Computed values

[PBE] TiRuO4 [Cmmm]: atomic volume = 11 Å^3/atom
[PBE] indium oxyfluoride (InOF) [Fddd], substitutional Zn impurity at the In site (ZnIn), 1 in 8: calculated maximum gap around the Fermi energy = 1.295 eV, calculated HOMO-LUMO gap = 0.000 eV
[PBEsol] α-cristobalite-like CO2 [P41212]: highest Gamma-point phonon wavenumber of the calculated cell = 1246 cm⁻¹
[SevenNet-0 (machine-learned potential)] ordered Hf0.5Ti0.5O2(001) surface [P21], 15.1 Å film: E_surf = 2.2 J/m2
[PBEsol] Pb3ZrTi2O9 [Pm]: calculated E_gap = 2.0 eV
[r2SCAN] famatinite Cu3SbS4 [I-42m]: lattice parameter along the a axis = 5.372 Å, c = 10.73 Å [experiment: a = 5.384, c = 10.762 Å (tetragonal famatinite, ceramic, 300 K, powder XRD)]
[r2SCAN] potarite (PdHg), neutral vacancy on the Hg sublattice (VHg), 32-atom cell: mean outward relaxation of the nearest neighbours around the defect = -0.042 Å, maximum change in position of a host atom = 0.164 Å
[PBEsol] orthorhombic barium fluoride(001) surface [Pnma], 16.0 Å film: electron affinity = 0.9 eV